Calculated properties

Pd$_{3}$Al$_{7}$ [Im-3m, cubic]; MACE-MPA-0 (machine-learned potential); bulk modulus: 119 GPa
GaAl2As3 [P3m1], on the lattice of GaAl2P3; PBEsol; bulk modulus: 115 GPa
rock-salt PbSe; r2SCAN; bulk modulus: 54 GPa; vs observed: bulk modulus = 54 GPa (clausthalite)
Al [Fm-3m, cubic]; PBEsol; bulk modulus: 83 GPa; vs observed: bulk modulus = 76 GPa (fcc, 298 K, from elastic constants)
TaVN$_{2}$ [P-6m2, hexagonal]; PBE; bulk modulus: 327 GPa
AgZn [P4/mmm]; LDA; bulk modulus: 132 GPa
LuHg [Pm-3m, cubic], on the lattice of LuAu; MACE-MPA-0 (machine-learned potential); bulk modulus: 104 GPa
Cd$_{3}$ZnSeTe$_{3}$ [R3m, rhombohedral]; PET-MAD-S 1.6 (machine-learned potential); bulk modulus: 41 GPa
ordered InP$_{0.5}$Sb$_{0.5}$ [P3m1, trigonal]; PBE; bulk modulus: 45 GPa
NaLiAl$_{2}$O$_{4}$ [C2/m, monoclinic]; SevenNet-l3i5+D3(BJ) (machine-learned potential); bulk modulus: 146 GPa
ordered W$_{0.5}$Mo$_{0.5}$N [P-3m1, trigonal]; SevenNet-l3i5 (machine-learned potential); bulk modulus: 321 GPa
MnPd$_{5}$Ni$_{6}$ [P4/mmm, tetragonal]; MACE-MPA-0 (machine-learned potential); bulk modulus: 166 GPa
CdSnAs$_{2}$ [P-4m2, tetragonal]; PET-OMat-S (machine-learned potential); bulk modulus: 44 GPa
fcc Rh; optB88-vdW; bulk modulus: 258 GPa; vs observed: bulk modulus = 271 GPa (fcc)
Co3Cu [Pmmm]; EAM (force field); bulk modulus: 165 GPa
Hf$_{8}$C$_{5}$ [R-3m, rhombohedral]; PET-MAD-S 1.6 (machine-learned potential); bulk modulus: 139 GPa
ordered Ta$_{0.5}$Nb$_{0.5}$N [Imm2, orthorhombic]; MACE-MPA-0 (machine-learned potential); bulk modulus: 337 GPa
rutile SnO2 [P42/mnm], started as Imma; r2SCAN; bulk modulus: 207 GPa; vs observed: bulk modulus = 212.3 GPa (single crystal, 298 K, ultrasonic pulse superposition)
Ga6N5P [P3m1]; PET-OMat-S (machine-learned potential); bulk modulus: 135 GPa
TiMoN [I41md]; SevenNet-l3i5 (machine-learned potential); bulk modulus: 224 GPa
PtZnSeTe [P4/mmm, tetragonal]; PET-OMAD-S (machine-learned potential); bulk modulus: 100 GPa
Y$_{4}$Sc$_{3}$GaN$_{8}$ [P2/m, monoclinic]; PET-OMat-S (machine-learned potential); bulk modulus: 164 GPa
Cu$_{2}$ZnHfS$_{4}$ [I-4, tetragonal]; PET-OMAD-S (machine-learned potential); bulk modulus: 83 GPa
hcp Li [P63/mmc]; MEAM (force field); bulk modulus: 14 GPa; vs observed: Li (Im-3m): bulk modulus = 11.8 GPa (298 K, isothermal)